Computed values

* Zn3HgTe4 (R3m): r²SCAN ΔE_f -0.46 eV atom⁻¹
* delta1-molybdenum mononitride, shear strain of +1.2% between the [11-20] and [0001] directions: PBEsol+DMFT largest long-lived d-shell local moment in the paramagnetic state 0.112 μ_B, instantaneous d-shell moment (maximum over sites) 1.698 μ_B, quasiparticle mass enhancement 1.107
* B3N2P (I-4m2, #119), +4.5% [100] uniaxial strain: GLLB-SC calculated band gap 1.71 eV
* CNTiW (R3m, #160), under 7.5 GPa pressure: PBEsol lowest zone-center optical phonon frequency (negative if imaginary) 182.2 cm^-1
* 3R-tantalum diselenide, under 6 GPa pressure: r2SCAN+rVV10 electronic density of states near the Fermi level (within about 0.2 eV) 0.732 states/eV per atom, average Fermi velocity 3.026 10⁵ m/s
* magnesium germanium nitride (P63/mmc, #194): PET-OMat-S (machine-learned potential) lowest zone-center optical phonon frequency (negative if imaginary) -155.1 cm^-1
* PtSiTi (P-62m, #189): LDA Voigt–Reuss–Hill shear modulus 103.6 GPa, E_VRH 267.9 GPa, structural energy difference relative to the Pnma form 46.66 meV atom⁻¹, Voigt-Reuss-Hill Poisson ratio ν_VRH 0.292, longitudinal wave velocity of the polycrystalline aggregate 5.807 km/s, v_t (polycrystal) 3.146 km/s
* AlAsGaN (P-4m2, #115), in the GaAlNP lattice: r²SCAN (remark: without LO-TO splitting) ω_max(Γ) 597 cm^-1
* Pb3Hg2ZnS6 (P3m1): MS0 ΔE_f -0.30 eV atom⁻¹
* Co3Ir5Nb4 (P2/m, #10): PBEsol electronic density of states near the Fermi level (within about 0.4 eV) 1.312 states/eV per atom, near-E_F spin polarization -9.19 %, maximum zone-centre vibrational frequency of the computational cell 350.4 cm^-1
* iridium monoboride (P63/mmc, #194): r²SCAN (remark: without LO-TO splitting) ω_max(Γ) 639 cm^-1
* Ca2Au3Si (Pmm2): PBEsol (remark: without LO-TO splitting) ω_max(Γ) 332 cm^-1
* CaCu2GeSi (I4mm, #107): r²SCAN electrical resistivity at 300 K 9.2 μΩ·cm
* InAl3P2Sb2 (Cmm2): PBEsol (remark: without LO-TO splitting) ω_max(Γ) 376 cm^-1
* AlB2-type chromium diboride: PBEsol electronic density of states near the Fermi level (within about 0.2 eV) 0.853 states/eV per atom, average Fermi velocity 2.690 10⁵ m/s, near-E_F spin polarization 57.39 %, highest spin moment of any atom 0.596 μ_B [lab value: ordered moment = 0.5 μB (for Cr, in a cycloidal order, by neutron scattering, on a very thin sample)]
* Nb2NiSi2 (Immm, #71): AM05 electronic density of states near the Fermi level (within about 0.2 eV) 0.296 states/eV per atom